Simulation summary

[PBE+D3(BJ)] tantalum disulfide, atomically thin sheet, double layer, 180° relative rotation, S facing a hollow of the other layer: unit-cell edge length a = 3.305 angstrom, ⟨dNN⟩ = 2.468 angstrom, out-of-plane distance between the outermost atoms = 9.028 angstrom, interlayer separation d (center to center) = 5.888 angstrom
[PBE] monoclinic yttrium niobate [P2_1]: unit-cell edge length a = 5.236 angstrom, cell parameter along the b axis = 5.211 angstrom, c-axis lattice parameter = 5.417 angstrom, theoretical density = 5.583 g/cm^3, ⟨dNN⟩ = 2.012 angstrom, lattice parameter β (conventional cell) = 98.33 degrees; vs observed: YNbO4 (C2/c): density = 5.52 g/cm³
[PBEsol] 4H-silver: unit-cell edge length a = 2.872 angstrom, c-axis lattice parameter = 9.335 angstrom, theoretical density = 10.75 g/cm^3, ⟨dNN⟩ = 2.863 angstrom, average distance between Ag and its 12 nearest neighbours = 2.867 angstrom; vs observed: a = 2.886, c = 10 Å (diffraction); Ag (Fm-3m): density = 10.5 g/cm³ (pure)
[PBE+D3(BJ)] platinum disulfide, atomically thin sheet: unit-cell edge length a = 3.537 angstrom, ⟨dNN⟩ = 2.390 angstrom, out-of-plane distance between the outermost atoms = 2.483 angstrom